[DFT (PBEsol)] BeAg2TiTe4 (space group Ama2, orthorhombic): cell volume per atom = 27.7 Å^3/atom
[rev-vdW-DF2] SeS2 (selenium disulphide) (space group R-3m, rhombohedral): cell volume per atom = 21.4 Å^3/atom
[PET-OMat-S (machine-learned potential)] GaBN2 (space group P3m1, trigonal): cell volume per atom = 8.8 Å^3/atom
[r2SCAN+D3(BJ)] C30H36Br2N2O4 (space group P-1, triclinic): cell volume per atom = 9.2 Å^3/atom [measured: volume 9.52 Å³/atom (153 K, diffraction)]
[DFT (r2SCAN)] YVNi4 (space group F-43m, cubic) (remark: not the ground state): cell volume per atom = 13.7 Å^3/atom
[SevenNet-l3i5+D3(BJ) (machine-learned potential)] C6H16O4P2 (space group P-1, triclinic): cell volume per atom = 8.6 Å^3/atom [measured: volume 9.21 Å³/atom (294 K, diffraction)]
[revTPSS] HgZnSTe (space group R3m): cell volume per atom = 27.0 Å^3/atom
[Stillinger-Weber (force field)] hexagonal zinc telluride (space group P63mc, hexagonal), -3% (11-20) biaxial strain: cell volume per atom = 27.4 Å^3/atom [measured: unstrained ZnTe (P63mc): volume 27.59 Å³/atom (diffraction)]
[rVV10] SnPd (space group Pnma): cell volume per atom = 20.6 Å^3/atom [measured: volume 18.74 Å³/atom (diffraction)]
[DFT (PBEsol)] Cu2MnF6 (space group C2/m, monoclinic): cell volume per atom = 11.2 Å^3/atom
[DFT (PBEsol)] Pb3Sn3S2Te4 (space group P4mm): cell volume per atom = 30.0 Å^3/atom
[DFT (r2SCAN)] PdAu3Sn6 (space group P3m1, trigonal), -0.8% (0001) biaxial strain: cell volume per atom = 23.5 Å^3/atom
[MACE-MPA-0 (machine-learned potential)] Nb3WMo3 (space group Fmm2, orthorhombic), -2.25% axial strain in the [010] direction: cell volume per atom = 16.7 Å^3/atom
[PET-MAD-S 1.6 (machine-learned potential)] FrAgSnCl2F4 (space group C2, monoclinic), +0.8% (001) biaxial strain: cell volume per atom = 25.4 Å^3/atom
[DFT (r2SCAN)] Cd6TeSe5 (space group P1, triclinic): cell volume per atom = 26.5 Å^3/atom
[MACE-MPA-0 (machine-learned potential)] Pt3BiSb2 (space group Cmcm): cell volume per atom = 22.2 Å^3/atom